How well do first-principles methods describe Li2Sn5 (P4/mbm)?

Volume
- calculated, PET-MAD-S 1.6 (machine-learned potential): 23.49 Å³/atom
- calculated, DFT (PBE): 24.2 Å³/atom
- calculated, vdW-DF-cx: 23.8 Å³/atom
- calculated, PET-OMAD-S (machine-learned potential): 22.87 Å³/atom
- calculated, PET-OMat-S (machine-learned potential): 23.99 Å³/atom
- calculated, DFT (r2SCAN): 23.46 Å³/atom
- calculated, DFT (PBEsol): 22.93 Å³/atom
- calculated, PBE+D3(BJ): 23.02 Å³/atom
- calculated, r2SCAN+rVV10: 23.12 Å³/atom
- calculated, AM05: 23.28 Å³/atom
- measured: 23.56 Å³/atom (diffraction)

Lattice constant c
- calculated, DFT (PBEsol): 3.077 Å
- calculated, DFT (r2SCAN): 3.13 Å
- measured: 3.125 Å (diffraction)

Lattice constant a
- calculated, DFT (r2SCAN): 10.23 Å
- calculated, DFT (PBEsol): 10.21 Å
- measured: 10.274 Å (diffraction)